SOGGA run on monoclinic AlAg2Co3 [C2/m, no. 12] finished: net magnetic moment = 0.76 μB per atom
DFT-PBEsol run on FeNi, thin (110)-oriented layer, slab thickness ca. 9 Å, Miller indices {100} in the underlying cubic lattice, Co substitution at the outermost Fe positions finished: net magnetic moment = 1.48 μB per atom
DFT-HSE06 run on trigonal CoSb2O6(11-20) surface [P-31m, no. 162], film 10.4 angstroms in thickness (remark: not the ground state) finished: net magnetic moment = 0.33 μB per atom
TM run on monoclinic CoSbO4 [C2/c, no. 15] finished: net magnetic moment = 0.33 μB per atom
DFT-PBEsol run on tetragonal RhMgSr2O6(100) surface [I4/m, no. 87], film 11.0 angstroms in thickness (remark: not the ground state; doubtful) finished: net magnetic moment = 0.09 μB per atom
AM05 run on orthorhombic VRb2Cl3F(100) surface [Immm, no. 71], film 6.3 angstroms in thickness (remark: not the ground state) finished: net magnetic moment = 0.43 μB per atom
DFT (LDA) run on trigonal Co2Fe(11-20) surface [P-3m1, no. 164], film 7.9 angstroms in thickness finished: net magnetic moment = 2.03 μB per atom
DFT (LDA) run on orthorhombic CuRb2Cl2Br2(001) surface [Cmce, no. 64], film 10.7 angstroms in thickness finished: net magnetic moment = 0.14 μB per atom
MS0 run on tetragonal Pr2Be2GeO7 [P-421m, no. 113] (remark: not the ground state) finished: net magnetic moment = 0.33 μB per atom
DFT (LDA) run on trigonal VMg2I6 [P-31m, no. 162] finished: net magnetic moment = 0.33 μB per atom
DFT-HSE06 run on orthorhombic NiNaO2(100) surface [Pmmn, no. 59], film 7.0 angstroms in thickness finished: net magnetic moment = 0.45 μB per atom
HSE03 run on triclinic Ni7Co4Fe [P-1, no. 2] finished: net magnetic moment = 1.37 μB per atom
DFT-PBEsol run on orthorhombic AlCe [Cmcm, no. 63] finished: net magnetic moment = 0.28 μB per atom [lab value: saturation moment per atom = 0.8 μB (in a saturating field, 2 K, magnetisation at 140 kOe)]
DFT-HSE06 run on monoclinic Ni2PtFe4Mn [Cm, no. 8] finished: net magnetic moment = 2.25 μB per atom
DFT-PBEsol run on Co3NiCu2 [Pm] finished: net magnetic moment = 0.93 μB per atom
DFT-PBEsol run on orthorhombic FeNbP(010) surface [Pnma, no. 62], film 3.6 angstroms in thickness finished: net magnetic moment = 0.28 μB per atom
HISS run on hexagonal VTaNa2Se4(11-20) surface [P-6m2, no. 187], film 3.5 angstroms in thickness finished: net magnetic moment = 0.25 μB per atom
r2SCAN+rVV10 run on Zr5Fe4Co [P4/mmm], (110) surface, 4.4 Å film finished: net magnetic moment = 0.48 μB per atom
DFT-PBEsol run on tetragonal InRh2Pu2(100) surface [P4/mbm, no. 127], film 3.7 angstroms in thickness finished: net magnetic moment = 2.15 μB per atom
DFT-r2SCAN run on rhombohedral TlSmS2(11-20) surface [R-3m, no. 166], film 4.1 angstroms in thickness finished: net magnetic moment = 1.25 μB per atom
OFR2 run on L12 Co3Ti finished: net magnetic moment = 0.68 μB per atom
HSE03 run on Tm, (001) film, about 8 Å thick, with La for the outermost Tm (remark: doubtful) finished: net magnetic moment = 0.67 μB per atom
HLE16 run on monoclinic Pt2MnSe6 [C2/m, no. 12], isolated sheet, 2 ML finished: net magnetic moment = 0.33 μB per atom
PBEsol+U run on ZnNi4O5, thin (001)-oriented layer, slab thickness ca. 7 Å, Miller indices {110} in the underlying cubic lattice, Fe substitution at the outermost Ni positions finished: net magnetic moment = 1.20 μB per atom